Calculated properties

HoSbO4 (P-1)
functional: DFT-HSE06
remark: 4f levels left out
calculated minimum direct energy gap: 4.36 eV
calculated SOC-corrected band gap: 4.28 eV

ZrCdBr6 (P-31c)
functional: DFT-HSE06
calculated minimum direct energy gap: 3.62 eV

RuCs2O4 (Pnma)
functional: DFT-HSE06
calculated minimum direct energy gap: 2.70 eV

Ga4K2O7 (P-31m)
functional: r2SCAN+rVV10
calculated minimum direct energy gap: 3.84 eV

Mg3Se2S (Cc)
functional: DFT-HSE06
calculated minimum direct energy gap: 3.85 eV

monazite SmPO4
functional: DFT-HSE06
remark: 4f levels left out
calculated minimum direct energy gap: 7.64 eV

NbSmNaKO5 (P4/nmm)
functional: DFT-HSE06
remark: 4f levels left out
calculated minimum direct energy gap: 4.96 eV

Ga5As3Te3 (Pmm2)
functional: DFT-HSE06
calculated minimum direct energy gap: 0.43 eV

Na2Te4O9 (P-1)
functional: DFT-HSE06
calculated minimum direct energy gap: 4.23 eV
calculated SOC-corrected band gap: 4.08 eV

RbAsF6 (R-3)
functional: DFT-HSE06
calculated minimum direct energy gap: 8.34 eV
calculated SOC-corrected band gap: 8.33 eV

SrLiSb (Pnma)
functional: DFT-HSE06
calculated minimum direct energy gap: 1.20 eV
calculated SOC-corrected band gap: 1.03 eV

CdHgO2 (C2/m)
functional: DFT-HSE06
calculated minimum direct energy gap: 1.96 eV

PbCa3Se4 (Pmmm)
functional: DFT-HSE06
calculated minimum direct energy gap: 2.57 eV
calculated SOC-corrected band gap: 1.87 eV

Sc2Ba3O6 (I4/mmm)
functional: DFT-HSE06
calculated minimum direct energy gap: 3.43 eV
theoretical density: 5.41 g/cm^3
ΔE vs. competing phases: -12 meV/atom

SnMnI4 (C2/m)
functional: r2SCAN+U
calculated minimum direct energy gap: 2.40 eV

DyCsO2 (P63/mmc)
functional: DFT-HSE06
remark: 4f levels left out
calculated minimum direct energy gap: 4.43 eV

MnAg3F7 (Cm)
functional: DFT-HSE06
calculated minimum direct energy gap: 2.49 eV
calculated SOC-corrected band gap: 2.40 eV

MgDyCsTe3 (Cmcm)
functional: DFT-HSE06
remark: 4f levels left out
calculated minimum direct energy gap: 2.48 eV

clinopyroxene ScNaGe2O6
functional: DFT-HSE06
calculated minimum direct energy gap: 5.70 eV

Ti4CaN6 (Cmcm)
functional: DFT-HSE06
calculated minimum direct energy gap: 1.46 eV

TaIn3O7 (C2221), spin polarization neglected
functional: DFT-r2SCAN
calculated minimum direct energy gap: 1.85 eV

Lu2BaTe4 (Pnma)
functional: DFT-HSE06
calculated minimum direct energy gap: 1.33 eV
calculated SOC-corrected band gap: 1.07 eV

3R-MoSe2
functional: DFT-HSE06
calculated minimum direct energy gap: 1.92 eV
calculated SOC-corrected band gap: 1.32 eV
lab value: MoSe2 (P63/mmc): smallest direct gap = 1.57 eV (300 K, A exciton transition energy, exciton binding not added); MoSe2 (R3m): optical gap = 1.54 eV (nanostructure, 1 layer, photoluminescence)

ZrLu2O5 (C2/c)
functional: DFT-r2SCAN
calculated minimum direct energy gap: 4.70 eV